Computed values

compound; space group; system; functional; remark; result; observed
orthorhombic AlB7N8; Cmm2, No. 35; -1.5% uniaxial deformation along [100]; PBE+D3(BJ); -; "longest distance from Al to its first shell of neighbours 1.695 Å; mean transverse strain 0.233 %"; -
rhombohedral SnPbSb2; R3m, No. 160; -; DFT (LDA); -; "density of states within about 0.2 eV of the Fermi level 0.525 states/eV per atom; mean Fermi velocity 9.342 10⁵ m/s"; -
orthorhombic VNbTa2O10; Pmm2, No. 25; -; PET-OMat-S+D3(BJ) (machine-learned potential); -; volume 12.3 Å³/atom; -
ZnO; P42/mnm; -; DFT-PBE; -; lowest optical phonon at the zone centre (negative if imaginary) 54.36 cm⁻¹; -
zinc-blende hafnium monocarbide; -; -; DFT-PBEsol; -; bulk modulus 166 GPa; HfC (Fm-3m): bulk modulus 242 GPa (room-temperature experiment of Brown et al. 1966)
rhombohedral potassium lutetium sulfide (KLuS2); R-3m, No. 166; +3% isotropic strain within the (10-10) plane; DFT (r2SCAN); -; "lowest optical phonon at the zone centre (negative if imaginary) 86.57 cm⁻¹; mean electronic relative permittivity 4.434; long-wavelength refractive index (mean over directions) 2.106"; -
trigonal Mo2S3Se; P3m1, No. 156; +1.2% uniaxial deformation along [11-20]; GFN1-xTB (tight binding); doubtful: it relaxed to a cell whose proportions differ from the given one's by over 8%; calculated band gap 0.69 eV; Mo2S3Se (alloy, P63/mmc): optical gap 1.79 eV (1 layer, photoluminescence)
tetragonal In2AsSb; P-4m2, No. 115; -; hybrid DFT (HSE06); -; calculated smallest direct gap 0.226 eV; InAs0.50Sb0.50 (alloy, zinc blende, F-43m): band gap 0.11 eV (film, 5 K, magneto-infrared transmission)
hexagonal tantalum monocarbide (TaC); P63/mmc, No. 194; -; DFT-PBEsol; -; volume 12.9 Å³/atom; TaC (Fm-3m): volume 11.04 Å³/atom (diffraction)
orthorhombic TaPb2FeO6; Pmma, No. 51; -; rSCAN; "not the ground state; doubtful: it includes the strain energy of another functional's geometry"; energy relative to the C2/m order 25.29 meV/atom; -
Sc3BBi; Pm-3m; -; DFT (LDA); -; bulk modulus 89 GPa; -
cubic iron orthotitanate (Fe2TiO4); Fd-3m, No. 227; -; DFT (LDA); -; "density of states within about 0.4 eV of the Fermi level 0.462 states/eV per atom; spin polarisation near the Fermi level -95.41 %; largest spin moment on one atom 3.310 μB"; Fe2TiO4 (phase not stated): ordered moment 4.2 μB (for Fe, 4.2 K)
trigonal Ga3In2YSc3Sb9; P31m, No. 157; -; vdW-DF; -; density of states within about 0.4 eV of the Fermi level 0.533 states/eV per atom; -
trigonal SnSi3O8; P3, No. 143; -; DFT (r2SCAN); -; electron effective mass 0.75 m_e; -
orthorhombic TiSiCSn; Pmm2, No. 25; -; DFT (r2SCAN); -; magnetic moment 0.38 μB/atom; -
trigonal GaIn2N3; P3m1, No. 156; under biaxial strain of -4.5% in the (0001) plane, other dimensions fixed; GFN1-xTB (tight binding); -; "energy relative to the unstrained cell 41.74 meV/atom; mean in-plane stress, positive in tension -10.44 GPa"; -
TaMnB2; Amm2; +0.75% biaxial strain in the (010) plane; PW91; -; "density of states within about 0.2 eV of the Fermi level 0.564 states/eV per atom; mean Fermi velocity 3.001 10⁵ m/s"; -
trigonal Al3NiRu2; P-3m1, No. 164; -; DFT-PBE; -; resistivity times mean free path, ρλ (along c) 17.59 10⁻¹⁶ Ω m²; -
6H-silicon carbide; -; initial space group P63mc; DFT-PBEsol; -; formation energy -0.27 eV/atom; formation enthalpy -65.2 kJ/mol (6H, 298 K)
trigonal GeBi4Te7; P-3m1, No. 164; -; DFT (LDA); -; electron effective mass 0.11 m_e; electron mass 0.27 m_e (conductivity mass, strongly degenerate n-type, reflectivity)
tetragonal MnCdTe2; I-42d, No. 122; -; hybrid DFT (HSE06); not the ground state; calculated band gap 1.51 eV; MnCdTe2 (alloy, F-43m): band gap 2.2 eV (293 K, optical absorption edge)
rhombohedral AlGa5N6; R3, No. 146; -; HSE06@PBE; -; calculated band gap 3.33 eV; -
orthorhombic NbTa2TiSi8; Pmm2, No. 25; -; MACE-MPA-0 (machine-learned potential); -; bulk modulus 166 GPa; -
VNbO4; Cmmm; +1% biaxial strain in the (010) plane; DFT-PBEsol; -; magnetic moment 0.31 μB/atom; -
AgInSe2; I4/mcm; -; DFT (LDA); -; volume 21.6 Å³/atom; AgInSe2 (I-42d): volume 27.00 Å³/atom (diffraction)
HfZrGe2O8; I-4; -; GW (G0W0 from PBE); -; calculated band gap 5.76 eV; -
ScGe2SbTe5; P3m1; +1% biaxial strain in the (0001) plane; rev-vdW-DF2; -; "energy relative to the unstrained cell 1.393 meV/atom; mean in-plane stress, positive in tension 0.790 GPa"; -
trigonal GeBiGa3Te7; P3m1, No. 156; -; r²SCAN+rVV10; -; "lattice constant a 4.100 Å; lattice constant c 23.62 Å; density 6.684 g/cm³; mean distance to the nearest neighbour 2.839 Å"; -
rhombohedral Al2Ga3As4Sb; R3m, No. 160; +2.4% isotropic strain within the (0001) plane; SevenNet-l3i5 (machine-learned potential); -; "energy relative to the unstrained cell 10.01 meV/atom; mean in-plane stress, positive in tension 2.593 GPa"; -
rhombohedral Au4C3; R-3m, No. 166; 7.5 GPa; DFT-PBEsol; -; volume 13.4 Å³/atom; -
rhombohedral Al2YLaO6; R32, No. 155; +2.4% isotropic strain within the (0001) plane; DFT-PBE; -; "energy relative to the unstrained cell 15.92 meV/atom; mean in-plane stress, positive in tension 9.787 GPa"; -
SiSn; F-43m; -1% uniaxial strain along [111]; revPBE; -; "energy relative to the unstrained cell 0.943 meV/atom; uniaxial stress, positive in tension -1.060 GPa"; -